Computed values

We ran PBE on a PtRh(10-10) slab [R-3m, No. 166] (3.9-Å-thick slab) (remark: doubtful: it includes the strain energy of another functional's geometry) and found that its E_surf is 2.00 J/m^2.
When RuCuBaAs2 [I-4m2, No. 119] is calculated with PBE, the electronic density of states near the Fermi level (within about 0.4 eV) is 0.767 states/eV per atom.
When an orthorhombic nickel monogermanide(100) slab [Pnma, No. 62] (10.7-Å-thick slab) is calculated with PBE, the electronic density of states near the Fermi level (within about 0.2 eV) is 0.459 states/eV per atom.
We ran LDA on a neutral vacancy on the Ge sublattice (site 3 of 5) in ordered Si0.5Ge2.5N4 [Pm, No. 6] (cell size N_atoms = 28) and found that its calculated largest energy gap near the Fermi level is 1.810 eV and its calculated HOMO-LUMO energy gap ΔEHL is 0.000 eV.
When a ZrCdN2(10-10) slab [R-3m, No. 166] (5.7-Å-thick slab) is calculated with PBEsol, the workfunction is 3.89 eV.
We ran r²SCAN on substitutional H on the O site (1-fold site) in ordered Zn2Sn0.5Si0.5O4 [F-43m, No. 216] (1/32 substitution) and found that its substitutional energy is 4.81 eV.
We ran PBE on Fe substituting for Ni in Co3Ni2Si10 [P-1] (1 in 4) (remark: doubtful: it includes the strain energy of another functional's geometry) and found that its substitutional energy is 0.50 eV.
When a neutral interstitial C atom in C15 Rh2Sr (cell size N_atoms = 24) is calculated with rVV10, the electronic density of states near the Fermi level (within about 0.4 eV) is 1.003 states/eV per atom.
We ran WC on an ordered RuP0.5As0.5(010) slab [Pmn2_1, No. 31] (11.2-Å-thick slab) and found that its workfunction is 4.57 eV.
We ran LDA on an AlGaNAs(11-20) slab [P3m1, No. 156] (3.5-Å-thick slab) and found that its calculated energy gap is 2.13 eV.
When a sheet of VHfO4 is calculated with PBEsol, the magnetization M is 0.17 μB/atom.
When a rock-salt lead monotelluride(001) slab (19.3-Å-thick slab) is calculated with MACE-MPA-0 (machine-learned potential), the E_surf is 0.15 J/m^2.
We ran LDA on a sheet of ordered InTe0.5Se0.25S0.25 [Cm, No. 8] (thickness 1 layer) and found that its calculated lowest direct band-gap energy E_dir is 0.852 eV.
When ordered PbHf0.25Zr0.25Ti0.5O3 [I4mm, No. 107] is calculated with PBEsol, the E_form is -2.51 eV per atom.
When an ordered Cd0.5Hg0.5S0.5Te0.5(11-20) slab [R3m, No. 160] (8.7-Å-thick slab) is calculated with PBEsol, the E_surf is 0.19 J/m^2.
We ran MACE-MPA-0 (machine-learned potential) on a CoFe2Mn2(010) slab [Cm, No. 8] (4.8-Å-thick slab) and found that its E_surf is 2.58 J/m^2.
We ran LDA on a NiCoSi2(110) slab [Pmm2, No. 25] (6.6-Å-thick slab) and found that its workfunction is 5.04 eV.
When Mg2SiGeO6 [R3] is calculated with revPBE+D3(BJ) (remark: doubtful: the cell isn't fully relaxed), the me* is 0.41 m₀.
We ran PBEsol on Co2SbAsSe2 [P2_1, No. 4] and found that its closest atom–atom distance is 2.340 Å.
We ran LDA on the (110) facet of orthorhombic tridymite (silicon(IV) oxide) [C222_1, No. 20] (4.4-Å-thick slab) and found that its calculated lowest direct band-gap energy E_dir is 6.619 eV. In experiments on bulk SiO2 (P42/mnm), the optical gap is 8.75 eV (single crystal, 290 K, optical absorption threshold).
We ran PBE+D3(BJ) on a sheet of V2CO2 [I-4m2, No. 119] (2L) and found that its calculated energy gap is 0.00 eV.
We ran PBE on a CuIr2(101) slab [I4/mcm, No. 140] (7.1-Å-thick slab) and found that its workfunction is 4.74 eV.
When a neutral Se vacancy (next to 4 Cd) in Cd3ZnS2Se2 [P3m1] (32-atom cell) is calculated with r²SCAN, the mean outward NN displacement Δr around the defect is -0.248 Å and the largest displacement magnitude among host-lattice atoms is 0.583 Å.
When a sheet of GST-124 [R3m, No. 160] (2L) is calculated with HSE06 (remark: doubtful), the E_vac − E_CBM is 5.27 eV.
We ran PBEsol on NiMnAs2O6 [R3m, No. 160] and found that its elastic stiffness constant C44 is 41.22 GPa, its largest normal-mode wavenumber at the simulation cell's Brillouin-zone center is 717.5 cm^-1, its maximum site-projected spin moment is 2.872 μ_B, its Poisson's ratio νH in the Hill approximation is 0.300, its isotropic aggregate VP is 5.804 km s⁻¹ and its S-wave velocity of the polycrystalline material is 3.100 km s⁻¹.
We ran MACE-MPA-0+D3(BJ) (machine-learned potential) on a sheet of ordered InTe0.5Se0.5 [R3m, No. 160] (thickness 1 layer) and found that its cleaving energy is 0.31 J/m^2.
When a sheet of Ta2PdS4Se2 [Cm, No. 8] (thickness 1 layer) is calculated with PBE+D3(BJ), the electronic density of states near the Fermi level (within about 0.2 eV) is 0.151 states/eV per atom.
We ran SevenNet-l3i5 (machine-learned potential) on a CoSr2H6(111) slab [Fm-3m, No. 225] (12.9-Å-thick slab) and found that its E_surf is 0.35 J/m^2.
We ran LDA on substitutional In on the Si site in ordered Ge0.5Si0.5O2 [I-4, No. 82] (+2.25% biaxial strain in the (001) plane, 1/4 doping) and found that its net spin magnetisation per cell is 1 μ_B and its maximum site-projected spin moment is 0.196 μ_B.
When a neutral W-on-Ti antisite in WTiS2Te2 [P-6m2] (24-atom cell) is calculated with PBE+D3(BJ), the mean outward NN displacement Δr around the defect is -0.023 Å and the largest displacement magnitude among host-lattice atoms is 0.031 Å.
We ran r²SCAN on ordered Hf0.75Zr0.25SiSe0.5S0.5 [I4mm, No. 107] and found that its energy of mixing ΔE_mix (reference states: Zr2Si2SeS and Hf2Si2SeS, both in space group P4mm) is 0.171 meV/atom.
We ran SevenNet-0 (machine-learned potential) on ordered Ge0.5SiSn0.5C [P3m1, No. 156] and found that its compression modulus is 101 GPa.